First-principles data

r2SCAN meta-GGA predicts that Hf₂Ag₅ (space group I4/mmm) has a formation energy per atom of -0.03 eV atom⁻¹. r2SCAN meta-GGA predicts that Ruddlesden-Popper Sr₂SnO₄ (space group I4/mmm) has a harmonic mean of the directional hole effective masses of 1.385 m0. In experiments on CoAsS (Pca21), the volume is 14.51 Å³/atom (diffraction). PET-OMat-S (machine-learned potential) predicts that CoAsS (space group Pmn2₁) has an average volume per atom of 15.0 A^3/atom. r2SCAN meta-GGA predicts that SrCa₂Cu₉ (space group R3̄m) has an a-axis lattice constant of 5.243 angstrom, a c-axis length of 24.82 angstrom, a crystallographic density D_x of 6.234 g/cm3, an average nearest-neighbor distance ⟨d_NN⟩ of 2.642 angstrom, a shortest Ca–neighbor distance in the first coordination shell of 3.034 angstrom and a maximum distance from Ca to its first-shell neighbors of 3.547 angstrom. DFT (PBEsol) gives InGa₂Al₂P₅ (space group I4̄m2) a single-crystal elastic constant C13 of 61.24 GPa, a single-crystal elastic constant C33 of 122.7 GPa, a single-crystal elastic constant C44 of 57.60 GPa, a Poisson's ratio (Hill) of 0.268, an estimated Vickers hardness (empirical correlation) of 6.775 GPa and a longitudinal wave velocity of the polycrystalline aggregate of 6.249 km/s. DFT (PBEsol) predicts that CaTiIrAl (space group P4̄2m) (remark: doubtful) has an electronic DOS in a window of about ±0.4 eV centered on the Fermi energy of 0.436 states/eV per atom. PET-OMAD-S (machine-learned potential) gives Ca₄Zn₂N₂BiSb (space group P4/mmm) (P4/mmm order with 0% unlike pairs) an average volume per atom of 19.6 A^3/atom. optB88-vdW gives rock-salt SiC (space group Fm-3m) an electronic DOS in a window of about ±0.2 eV centered on the Fermi energy of 0.139 states/eV per atom.